First-principles data

## FeB-type TiSi, (100) surface, 13.1 Å thin film
r²SCAN results
work function φ: 2.9 eV

## InGaZnO4 in R3m, no. 160, (11-20) surface, 8.3 Å thin film
TPSS results
remark: doubtful: it includes the strain energy of another functional's geometry
surface formation energy: 1.0 J m-2

## rhombohedral BiI3
PBE+D3(BJ) results
hole effective mass mh* harmonically averaged over directions: 1.104 m_e

## GaSe in P-6m2, no. 187, two-dimensional structure, 2 layers thick
revPBE+D3(BJ) results
calculated VBM–CBM gap: 1.6 eV
lab value: GaSe (trilayer, P-6m2): band gap 2.3 eV (few layers, film, 3 layers, scanning tunnelling spectroscopy)

## CoTiO3 in R-3
PBEsol results
E_form: -2.1 eV/atom
lab value: formation enthalpy -1208 kJ/mol (298 K, Kubaschewski's thermochemical tables)

## Hf3Ti3C2N4 in Cm, no. 8, neutral V_Hf (next to 3 C and 3 N), relative to the pure elements, supercell of 36 atoms
r²SCAN results
energy of formation: 4.6 eV

## GeCrTe3, Al_Cr in a sheet, 16.7% Al substitution
PBE results
electron affinity: 4.5 eV

## BiNbTe4 in Imma, no. 74
rev-vdW-DF2 results
remark: doubtful: it includes the strain energy of another functional's geometry
E_form: -0.2 eV/atom

## Bi2O2S in I4/mmm, (101) surface, 3.7 Å film
HSE06@PBE results
calculated VBM–CBM gap: 2.6 eV

## SnSi3 in Pmma, no. 51, (100) surface, slab thickness 7.9 Å, H-passivated
PBE results
electron affinity: 3.7 eV

## TaGe2 in P3_212, no. 153, neutral C_i, 27-site supercell, μ_Ta at the Ta-rich limit
TPSS results
remark: doubtful: it includes the strain energy of another functional's geometry
energy of formation: 3.6 eV

## wurtzite CdO, (10-10) surface, 15.7 Å thin film
PBEsol results
ionization potential: 5.7 eV

## SnO2 in P-3m1, no. 164, two-dimensional structure, 2 layers thick
HSE06@PBE results
ionization potential: 9.6 eV
lab value: SnO2 (P42/mnm): ionisation energy 7.9 eV

## WMn in Cmmm, no. 65
PBEsol results
volume: 13 Å3/atom

## GaAl3AsSb3 in R3m, no. 160, (11-20) surface, 10.8 Å thin film
LDA results
remark: doubtful: it includes the strain energy of another functional's geometry
surface formation energy: 0.7 J m-2

## SnSi9 in Cm, neutral Sn-on-Si antisite (site 6 of 9), 30-atom cell, Si-rich
LDA results
remark: doubtful: it includes the strain energy of another functional's geometry
energy of formation: -0.5 eV

## zabuyelite (Li2CO3) in C2/c, no. 15, (001) surface, 11.5 Å thin film
PBE0@PBE results
calculated lowest direct bandgap: 7.665 eV
lab value: bulk Li2CO3 (C2/c): optical gap 7.5 eV (roughly, between 7.1 and 7.6 eV by the onset's assumed shape, at 295 K, by reflection electron energy loss spectroscopy)

## Zr3TiN4 in Pmmm, neutral H interstitial, 32-atom cell
LDA results
DOS within ~0.4 eV of EF: 0.353 states/eV per atom

## CdI2-type FeBr2, two-dimensional structure, 1L
rev-vdW-DF2 results
net magnetic moment μ: 1.3 μB/atom

## Ti2SiGe in P-6m2, no. 187, (010) surface, 5.2 Å thin film
PBE results
remark: doubtful: it includes the strain energy of another functional's geometry
surface formation energy: 1.7 J m-2

## Ga3Al3AsP5 in Cm
SevenNet-l3i5 (machine-learned potential) results
volume: 21 Å3/atom

## rock-salt LaSb
MACE-MPA-0 (machine-learned potential) results
E_form: -1.3 eV/atom
lab value: formation enthalpy -1.353 eV/atom (300 K, direct-reaction isoperibol calorimetry)

## Na2Zn in I4/mcm, (101) surface, 4.5 Å film
MACE-MPA-0 (machine-learned potential) results
surface formation energy: 0.3 J m-2

## NiBiP in Pca21, (100) surface, 9.0 Å film
r²SCAN results
work function φ: 4.2 eV

## BiSbTe3 in R3m, no. 160, two-dimensional structure, 2 layers thick
PBEsol+D3(BJ) results
remark: doubtful
ionization potential: 4.9 eV

## RbLaF4 in R-3m, no. 166, (11-20) surface, 8.3 Å thin film
PBEsol+D3(BJ) results
electron affinity: 0.6 eV

## antifluorite Li2O, (110) surface, 13.1 Å thin film
PBEsol+D3 results
electron affinity: 1.4 eV

## MgCdTe2 in R3m, no. 160
revPBE results
volume: 36 Å3/atom

## AlSb in P3m1, no. 156, Sn_Al, site fraction 1/18
MACE-MPA-0 (machine-learned potential) results
substitution energy: 0.5 eV

## Ta2NbC3 in P-3m1, no. 164, (10-10) surface, 10.9 Å thin film
BLYP results
DOS within ~0.2 eV of EF: 0.440 states/eV per atom

## NbMoN2 in P3m1, neutral Mo-on-Nb antisite (site 2 of 2), 32-atom cell
r²SCAN results
DOS within ~0.4 eV of EF: 0.304 states/eV per atom

## ZrSnS4 in Imma, (110) surface, 7.7 Å film
optB88-vdW results
ionization potential: 6.4 eV